Computed values

NiBa₂F₆ in #139 | r²SCAN | theoretical band gap 3.25 eV
LuF₃ in #167 | r²SCAN+U+rVV10 | theoretical band gap 6.73 eV
LaCoNi4 in P-6m2 | r²SCAN | theoretical band gap 0.00 eV
ordered Zr₀.₅Ti₀.₅O₂ in #12 | HSE | theoretical band gap 5.11 eV [expt.: Zr0.5Ti0.5O2 (alloy, Pbcn): band gap = 3.65 eV (diffuse reflectance at room temperature)]
Cs2Pt3Se4 in Fmmm | HSE | theoretical band gap 2.16 eV
TcAgCl₆ in #5 | HSE06+D3 | theoretical band gap 0.61 eV
Tl₄Cs₂SbF₉ in #8 | r²SCAN+rVV10 | theoretical band gap 3.54 eV
VRbO₂ in #122 | r²SCAN+U+rVV10 | theoretical band gap 0.51 eV
Ir₄KAs₃ in #123 | r²SCAN | theoretical band gap 0.00 eV
PtLaSb in #216 | HSE | theoretical band gap 0.78 eV
SrLuCuSe3 in Cmcm | HSE | theoretical band gap 1.95 eV
CaFe3N4 in I-42m | r²SCAN | theoretical band gap 0.00 eV